DFT results

formula & method & largest atomic spin magnetic moment [Bohr magnetons] & experimental value \\
\hline
tolbachite (Cl₂Cu) & PBE+D3(BJ) & 0.516 & ordered moment = 0.5 μB (monoclinic layered, for Cu, 2 K, neutron powder diffraction) \\